With vdW-DF2, we obtain for rhombohedral Fe2CoIrSc4 in R-3m a density of states within about 0.2 eV of the Fermi level of 0.749 states/eV per atom.

Calculations on hexagonal VWS2Se2 in P-6m2 with r²SCAN yield a density of states within about 0.2 eV of the Fermi level of 0.282 states/eV per atom, a spin polarisation near the Fermi level of -43.08 % and a largest spin moment on one atom of 0.981 μB.

With SCAN+rVV10, we obtain for cubic NbSrF6 in Fm-3m a density of states within about 0.2 eV of the Fermi level of 1.798 states/eV per atom.

Calculations on Ta2Al3 in Cmcm (at 20 GPa) with LDA yield a density of states within about 0.2 eV of the Fermi level of 0.532 states/eV per atom.

Calculations on monoclinic Cu5Co in P2/m with PBEsol yield a density of states within about 0.2 eV of the Fermi level of 0.560 states/eV per atom, a spin polarisation near the Fermi level of -41.43 %, a shear modulus (Hill average) of 69.13 GPa, a Young's modulus (Hill average) of 183.7 GPa, a largest spin moment on one atom of 1.346 μB and a Poisson's ratio (Hill average) of 0.329.

Calculations on rock-salt YSb with HSE06 yield a density of states within about 0.2 eV of the Fermi level of 0.093 states/eV per atom.

With PBEsol, we obtain for rhombohedral SnCo2Fe2 in R-3m a density of states within about 0.2 eV of the Fermi level of 0.797 states/eV per atom, a spin polarisation near the Fermi level of -51.53 %, a largest spin moment on one atom of 2.558 μB, a magnetocrystalline anisotropy (positive for an easy axis) of 0.071 meV/atom, a magnetocrystalline anisotropy per volume (positive for an easy axis) of 0.907 MJ/m³ and an orbital moment of the most magnetic element of 0.059 μB.

With r²SCAN, we obtain for orthorhombic CuY in Cmcm (using the YAu cell parameters) a density of states within about 0.2 eV of the Fermi level of 0.803 states/eV per atom, a mean Fermi velocity of 3.173 10⁵ m/s, a shear modulus (Hill average) of 11.80 GPa, a Young's modulus (Hill average) of 32.39 GPa, a Poisson's ratio (Hill average) of 0.372 and a longitudinal speed of sound in a polycrystal of 3.303 km/s. When unstrained CuY (Pm-3m) is measured, the Poisson's ratio is 0.3 (from measured elastic constants).

Calculations on monoclinic Nb2Hf2B3 in C2/m (+2% equibiaxial strain in (001)) with optB88-vdW yield a density of states within about 0.2 eV of the Fermi level of 0.483 states/eV per atom.

With r²SCAN, we obtain for CrMn3Ni2 in Amm2 (+2.4% biaxial strain in the (001) plane) a density of states within about 0.2 eV of the Fermi level of 1.332 states/eV per atom and a mean in-plane stress, positive in tension of 9.927 GPa.

With WC, we obtain for tetragonal Zn3Ni4Fe in P4/mmm a density of states within about 0.2 eV of the Fermi level of 0.525 states/eV per atom, a spin polarisation near the Fermi level of -30.66 % and a largest spin moment on one atom of 2.707 μB.

With PBEsol, we obtain for orthorhombic CuLa3 in Cmcm a density of states within about 0.2 eV of the Fermi level of 1.123 states/eV per atom.

With r²SCAN, we obtain for cubic Al2U in Fd-3m (under uniaxial strain of +0.8% in the [001] direction) a density of states within about 0.2 eV of the Fermi level of 1.437 states/eV per atom, a spin polarisation near the Fermi level of 59.58 % and a largest spin moment on one atom of 2.429 μB.

Calculations on monoclinic SnTiS2Se2 in Cm (under uniaxial strain of -0.8% in the [010] direction) with r²SCAN+D3(BJ) yield a density of states within about 0.2 eV of the Fermi level of 0.189 states/eV per atom, an energy relative to the unstrained cell of 0.370 meV/atom and a uniaxial stress, positive in tension of -0.721 GPa.

With PBEsol, we obtain for trigonal Al7In2 in P-31m a density of states within about 0.2 eV of the Fermi level of 0.385 states/eV per atom.

Calculations on cubic Mo5V3 in Im-3m with HSE06 yield a density of states within about 0.2 eV of the Fermi level of 0.386 states/eV per atom.

With LDA, we obtain for orthorhombic Pt4Mg2B in Cmmm (pressurized to 12 GPa) a density of states within about 0.2 eV of the Fermi level of 0.289 states/eV per atom.

Calculations on tetragonal IrLaMgGe2 in I-4m2 with HSE06 yield a density of states within about 0.2 eV of the Fermi level of 0.306 states/eV per atom.

With SCAN+rVV10, we obtain for monoclinic SnSTe in P21/m a density of states within about 0.2 eV of the Fermi level of 0.108 states/eV per atom and an energy relative to the P2/m structure of -34.35 meV/atom.

Calculations on tetragonal HgNi6Mn in P4/mmm with r²SCAN yield a density of states within about 0.2 eV of the Fermi level of 0.663 states/eV per atom, a spin polarisation near the Fermi level of -50.62 % and a largest spin moment on one atom of 3.637 μB.

With r²SCAN, we obtain for tetragonal CoIr2Zr in P4/mmm (-3.6% equibiaxial strain in (100)) a density of states within about 0.2 eV of the Fermi level of 0.789 states/eV per atom, a mean Fermi velocity of 4.251 10⁵ m/s, an energy relative to the unstrained cell of 55.80 meV/atom and a mean in-plane stress, positive in tension of -17.85 GPa.

Calculations on tetragonal CdAuBaGe2 in I-4m2 with rSCAN yield a density of states within about 0.2 eV of the Fermi level of 0.267 states/eV per atom.

Calculations on rhombohedral VNb2N3 in R32 (under uniaxial strain of +1.6% in the [1-100] direction) with MS2 yield a density of states within about 0.2 eV of the Fermi level of 0.101 states/eV per atom.

Calculations on Ni4SnSi3 in Cmm2 (on the lattice of Ni4GeSi3) with WC yield a density of states within about 0.2 eV of the Fermi level of 0.281 states/eV per atom.